First-principles data

crystal; space group; case; method; remark; calculated minimum vertical band gap [eV]; experiment
orthorhombic HGaO2; Pnnm; -; PBE; -; 3.136; HGaO2 (α, Pnma): optical gap 5.27 eV (direct allowed transition, sol-gel dip-coated film on quartz, UV-VIS absorption)
Sr2SnS4; Ama2; +2.4% biaxial strain in the (010) plane, other dimensions held; mBJ; -; 3.389; -
tetragonal lead zirconium titanium oxide Pb3ZrTi2O9; P4mm; (001) in-plane biaxial strain of +2%; PBEsol; -; 1.791; -
trigonal GeSi2; P3m1; -; HSE06; -; 1.946; -
β-lutetium pyrosilicate; -; -; PBE0@PBE; -; 7.420; optical gap 7.15 eV (10 K, exciton peak in synchrotron VUV luminescence excitation)
w-boron nitride; -; -; HSE06+D3(BJ); -; 9.970; BN (hexagonal (layered), P63/mmc): smallest direct gap 6.42 eV (film, 300 K, photocurrent excitation spectroscopy)
tetragonal Ti2CO2; I-4m2; +3% [100] uniaxial strain, lateral dimensions fixed; HSE06; -; 1.861; -
Zn2SeTe; R3m; -; PBEsol; -; 0.532; ZnSe0.5Te0.5 (alloy, F-43m): band gap 2.3 eV
rhombohedral lutetium indium gallium oxide LuIn2GaO6; R3; -; r2SCANh; -; 4.025; -
β-gallia; C2/m; strained +3.38% in shear between [001] and [010]; SCAN; -; 2.866; unstrained Ga2O3 (β, C2/m): smallest direct gap 4.9 eV (ARPES)
ZrO2; P42/nmc; -; LDA; -; 4.169; ZrO2 (tetragonal, P42/nmc): smallest direct gap 5.87 eV (film, nanostructure, 5 nm layers in Al2O3 nanolaminate, Al2O3 absorption subtracted, optical transmission and reflection)
monoclinic In4Ga4SSe7; Pm; +2.4% [010] uniaxial strain, lateral dimensions fixed; PBE+D3(BJ); -; 0.271; -
anatase TiO2; I41/amd; -; HSEsol; -; 3.880; smallest direct gap 3.5 eV (anatase)
trigonal ordered Cd0.5Zn0.5Se; P-3m1; -; rev-vdW-DF2; -; 0.874; Cd0.5Zn0.5Se (alloy, F-43m): band gap 2.1 eV (experimental value quoted from Adachi's 2009 compilation)
cubic scandium aluminate; Pm-3m; -; PBEsol; -; 2.273; -
monoclinic yttrium scandium indium nitride Y2ScInN4; P2/m; -1.5% equibiaxial strain in (010), other strain components zero; PBE; -; 0.727; -
A-type scandium(III) oxide; -; -; LDA+U; -; 3.843; Sc2O3 (Ia-3): band gap 6.0 eV (approximate)
tetragonal lanthanum copper oxysulfide; P4/nmm; (001) in-plane biaxial strain of +2%; HSE06; -; 2.853; unstrained LaCuOS (P4/nmm): band gap 3.1 eV
MnIn2O4; Fd-3m; -; PBEsol; -; 0.213; -
trigonal ordered InSe0.5S0.5; P-3m1; -; HSE06@PBE; -; 1.224; -
tetragonal strontium calcium fluoride SrCa2F6; I4/mmm; (001) in-plane biaxial strain of -1%; LDA; -; 7.264; -
Al3BAs4; P-43m; -; PBE+D4; -; 1.216; -
monoclinic GeSi2N4; Cc; +1% equibiaxial strain in (010), other strain components zero; HSE06@PBE; -; 4.495; -
orthorhombic palladium niobium selenide Pd3Nb2Se8; Pbam; (001) in-plane biaxial strain of +1%; r2SCAN; -; 0.787; -
rock-salt lead(II) selenide; -; at 2 GPa; GW (G₀W₀@PBE); -; 0.608; PbSe (rocksalt, Fm-3m) at ambient pressure: smallest direct gap 0.29 eV (300 K, direct)
tetragonal calcium zinc nitride Ca2ZnN2; I4/mmm; [110] axis strained uniaxially by -2.4%; HSE06@PBE; -; 1.913; unstrained Ca2ZnN2 (crystalline Ca2ZnN2, I4/mmm): smallest direct gap 1.9 eV (powder)
Mg2Cd2HgS5; R3m; -2.25% uniaxial strain along [0001]; LAK; -; 1.642; -
trigonal lithium zirconium nitride; P-3m1; -; GW (G₀W₀@PBE); -; 3.307; -
orthorhombic Na2Si2Se5; Cmcm; (100) in-plane biaxial strain of -0.75%; HSE06@PBE; -; 3.544; -
monoclinic BiSbSeTe2; Pm; strained +4.5% in shear between [010] and [100]; HSE06@PBE; doubtful: the gap is so narrow that the bands may be crossed or inverted; 0.028; -
HfZrSe4; Pc; -; HSE06@PBE; -; 1.922; -
orthorhombic PZT 50/50; Pmm2; (001) in-plane biaxial strain of -0.75%; PBE; -; 2.361; -